compound & symmetry & functional & result & measured \\
\hline
Pb & Fm-3m & rVV10 & unit-cell parameter a 5.069 angstrom & a = 4.95 Å (polycrystal, 298 K, X-ray powder diffraction) \\
tetragonal Cu$_2$Sc & I4/mmm, #139 & vdW-DF2 & E$_f$ -0.34 eV/atom & - \\
monoclinic thallium gallium diselenide & C2/c, #15 & HSEsol & unit-cell parameter a 10.765 angstrom; lattice parameter b 10.694 angstrom; length of lattice vector c 15.615 angstrom; angle between the a and c axes 99.93 ° & a = 10.772, b = 10.771, c = 15.636 Å (monoclinic layered, literature crystal structure, on the paper's own axes) \\
Gd5Si3 & P63/mcm & HSE06+D3 & E$_f$ -0.80 eV/atom & - \\
cubic GaHfPd$_2$ & Fm-3m, #225 & BEEF-vdW & E$_f$ -0.68 eV/atom & - \\
1T-CrTe2 & P-3m1 & PBE0 & unit-cell parameter a 3.876 angstrom; length of lattice vector c 6.090 angstrom & a = 3.788, c = 6.103 Å (powder X-ray diffraction) \\
spinel FeO$_4$V$_2$ & - & rev-vdW-DF2 & elastic constant C$_{33}$ 234 GPa; elastic constant C$_{44}$ 51.8 GPa; elastic constant C$_{66}$ 51.8 GPa & - \\
chalcopyrite silver gallium sulfide & I-42d, #122 & RPBE & static ε$_r$ 10.8 & static permittivity = 8.37 (chalcopyrite) \\